Calculated properties

HSE06+D3(BJ) run on TaPt2SSe5 (P3m1, #156) finished: volume = 19.7 Å³/atom
PBEsol+D3(BJ) run on Mg2Ge2PSb3 (C2, #5) finished: volume = 28.1 Å³/atom
SevenNet-l3i5 (machine-learned potential) run on Sn3GeO8 (P-4m2, #115) finished: volume = 13.4 Å³/atom
MS0 run on HgZn3SeTe3 (Amm2, #38) finished: volume = 28.3 Å³/atom
DFT-LDA run on PbCd4Te4Se (Imm2, #44) finished: volume = 34.3 Å³/atom
DFT (PBEsol) run on Ga2TaAsO8 (Cmmm, #65), -2.4% (010) biaxial strain finished: volume = 9.9 Å³/atom
PET-OMat-S (machine-learned potential) run on CsRb2MgCl5 (Immm, #71) finished: volume = 33.1 Å³/atom
HISS run on BaMgAl3 (I-4m2, #119) finished: volume = 25.0 Å³/atom
hybrid DFT (HSE06) run on ZrAl2 (P6/mmm, #191) finished: volume = 17.9 Å³/atom
PET-OMAD-S (machine-learned potential) run on Cd2HgZnTe4 (P3m1, #156) finished: volume = 32.8 Å³/atom
r2SCAN+rVV10 run on VSeTe (P3m1) finished: volume = 23.4 Å³/atom
MS1 run on LaAlSn (P-6m2, #187) finished: volume = 26.3 Å³/atom
DFT (r2SCAN) run on InGa3NAs3 (Amm2, #38) finished: volume = 21.0 Å³/atom
SG4 run on Cu10SnGe (C2/m, #12) finished: volume = 12.5 Å³/atom
hybrid DFT (HSE06) run on In3GaP4 (P-4m2) finished: volume = 24.3 Å³/atom
PET-MAD-S 1.6+D3(BJ) (machine-learned potential) run on zinc-blende HgTe, +2.4% (001) biaxial strain finished: volume = 35.2 Å³/atom; vs measured: unstrained HgTe (F-43m): volume = 33.85 Å³/atom (diffraction)
DFT (PBEsol) run on Ti4BN3 (R-3m) finished: volume = 9.7 Å³/atom
SCAN+rVV10 run on SrPtH2 (R-3m, #166) finished: volume = 16.3 Å³/atom
hybrid DFT (HSE06) run on VFeO3 (R3) (remark: doubtful) finished: volume = 10.1 Å³/atom
PET-OMAD-S (machine-learned potential) run on MgPbP2 (I-42d, #122) finished: volume = 26.2 Å³/atom
DFT (r2SCAN) run on Ag2InSn3 (Fmm2, #42) finished: volume = 23.4 Å³/atom
DFT (PBEsol) run on Cd5MgS4Te2 (Pmm2, #25) finished: volume = 27.3 Å³/atom
DFT (r2SCAN) run on Cd5S2SeTe2 (R3m) finished: volume = 29.8 Å³/atom
hybrid DFT (HSE06) run on Y5Ta2O12 (C2/m, #12) finished: volume = 13.3 Å³/atom
HISS run on B19 MoRh, -1.2% [010] uniaxial strain finished: volume = 14.0 Å³/atom
N12 run on Ta3W2Mo (Cmmm, #65) finished: volume = 16.5 Å³/atom
r2SCAN+SOC run on TaZn5 (P-62m) finished: volume = 14.6 Å³/atom
WC run on NaLi2BiBr6 (R3, #146) finished: volume = 27.9 Å³/atom
hybrid DFT (HSE06) run on Ca3YLu2Rh6 (Cmmm, #65) finished: volume = 19.5 Å³/atom
DFT (r2SCAN) run on AgCu2PS4 (Pmn2_1, #31), +1.6% [010] uniaxial strain finished: volume = 18.6 Å³/atom
DFT (PBEsol) run on Sc2InAlN4 (P2/m, #10) finished: volume = 10.8 Å³/atom
DFT-LDA run on cristobalite-like BPO4, P = 4 GPa finished: volume = 9.6 Å³/atom; vs measured: BPO4 (I-4) at ambient pressure: volume = 10.38 Å³/atom (diffraction)